BaZnOS (Cmcm), O vacancy / r2SCAN+rVV10, against HSE06's band edges / donor depth below Ec: 1.87 eV / trap depth of the deepest defect level, relative to the nearest band edge: 1.51 eV
V8Ga(110) surface (I4/mmm) / DFT (r2SCAN) / surface energy per unit area: 2.24 J/m²
Mn3FeSi4(2-1-13) surface (R3) / DFT (r2SCAN) / surface energy per unit area: 2.02 J/m²
palmierite-type Ba3Nb2O8 / hybrid DFT (HSE06) / formation energy from the elements: -3.00 eV/atom
orthorhombic NiGe (Pnma), (101) surface, no spin / DFT (r2SCAN) / E_vac − EF: 4.94 eV
t-LiMnO2 / DFT (r2SCAN) / formation energy from the elements: -2.19 eV/atom [observed: formation enthalpy = -836.3 kJ/mol]
CoO2 (C2/m) / r2SCAN+U+rVV10 / largest site-resolved magnetic moment: 0.86 μ_B / μ_0M_s: 0.00 T / magnetic energy difference ΔE = E_other − EFM (lowest-energy other order): -11 meV per magnetic atom
Ca2Cu6As5 (I4/mmm) / DFT (r2SCAN) / formation energy from the elements: -0.43 eV/atom
PdCu3Au4 (P4/mmm), (104) surface / DFT (r2SCAN) / surface energy per unit area: 1.16 J/m²
Sc3Ni3Al (Cmcm), (010) surface, no spin / DFT (r2SCAN) / E_vac − EF: 2.71 eV
Ba2Ru3O10 (C2/m) / DFT (r2SCAN) / shear modulus: 54 GPa / Young's modulus (Y): 139 GPa
Magnéli phase V5O9 (P-1) / r2SCAN+U / mass per unit volume: 4.67 g cm⁻³ / energy above the convex hull of competing phases: 3 meV/atom / N(EF): 0.12 per eV per atom
NaNbO2 (P63/mmc) / DFT (r2SCAN) / formation energy from the elements: -2.49 eV/atom
Ca2Ga2O5 (Ima2) / the RPA on formation and cohesion (on r2SCAN's orbitals) / RPA atomization energy per atom: 4.99 eV/atom / RPA formation energy: -2.67 eV/atom
ZrFe3 (P63/mmc) / DFT (r2SCAN) / mass per unit volume: 7.51 g cm⁻³ / energy above the convex hull of competing phases: 24 meV/atom / cohesive energy per atom: 5.05 eV/atom / N(EF): 0.50 per eV per atom
Rh2P (Fm-3m) / the RPA on a second structure type (on r2SCAN's orbitals) / relative energy of the rutile phase in the random-phase approximation: 387 meV/atom / absolute value of the energy difference ΔE with respect to the rutile-type polymorph in the random-phase approximation: 387 meV/atom
AgCuAl2S4 (I-42m) / hybrid DFT (HSE06) / formation energy from the elements: -0.91 eV/atom
Mg3Al (Pm-3m) / DFT (r2SCAN) / net magnetic moment μ: 0.00 μB per atom
Fe8Al3 (R-3m) / DFT (r2SCAN) / largest site-resolved magnetic moment: 2.66 μ_B / μ_0M_s: 1.70 T / magnitude of the spin polarisation P at the Fermi energy: 52 % / magnetic energy difference ΔE = E_other − EFM (lowest-energy other order): 40 meV per magnetic atom
Ba3Ga4O9 (P-1) / DFT (r2SCAN) / formation energy from the elements: -2.53 eV/atom
Fe6Si2B (P-62m) / DFT (r2SCAN) / average volume per atom: 10.7 Å^3/atom
Ni3Sn4 (C2/m) / DFT (PBEsol) / bulk modulus B: 116 GPa
ZnBe3Se4 (P-43m) / AFQMC on the volume (with the RPA's size correction) / B_AFQMC: 77.8 GPa / AFQMC equilibrium volume: 18.39 Å^3/atom / relative change in cell volume on going from DFT to auxiliary-field QMC: -0.8 %
Cu3FeS8 (R-3) / r2SCAN+rVV10 / net magnetic moment μ: 0.00 μB per atom
LuMg2Cr3S8 (R-3m) / r2SCAN+DMFT at 600 K / magnetic-ion character at the poorer band edge in DMFT, set to 0 if gapless or if a wide band determines the gap: 52 %
CrP2O7 (P21), (001) surface / DFT (r2SCAN) / ionisation energy: 8.93 eV
LiMnIrH6 (Cm) / DFT (r2SCAN) / average volume per atom: 8.0 Å^3/atom
ZnIn2SnP4 (I-4), (100) surface / DFT (r2SCAN) / surface energy per unit area: 0.90 J/m²
Cd8Te7S (P-42m) / hybrid DFT (HSE06) / theoretical electronic band gap: 1.53 eV
MgHgSn2As4 (I-4) / r2SCAN+rVV10 / shear modulus: 25 GPa / Young's modulus (Y): 64 GPa
Sr(SCN)2 (C2/c) / DFT (r2SCAN) / bulk modulus B: 27 GPa
Rb2PbO2 (P-1) / r2SCAN+rVV10 / mass per unit volume: 5.57 g cm⁻³ / energy above the convex hull of competing phases: -13 meV/atom / cohesive energy per atom: 3.48 eV/atom